DFT-HSE06 gives triclinic C4H12F4O2S2Pb2 (P-1) (at a pressure of 4.5 GPa) a theoretical lowest direct band-gap energy E_dir of 5.233 eV.
DFT-HSE06 predicts that Ba2Pd6GeAs (R-3m) has a K0 of 87 GPa.
DFT-HSE06 gives orthorhombic Ge3Si4Sn (Amm2) (at a pressure of 1 GPa) a distance from Sn to its farthest first-shell neighbor of 2.530 Å and a volumetric strain of -1.220 %.
DFT-PBEsol predicts that scheelite-type PbWO4 (I41/a) (-0.5% uniaxial strain along [001]) has a mean atomic volume of 14.8 Å³/atom. In the lab, unstrained PbWO4 (I41/a) shows a volume of 14.81 Å³/atom (290 K, diffraction).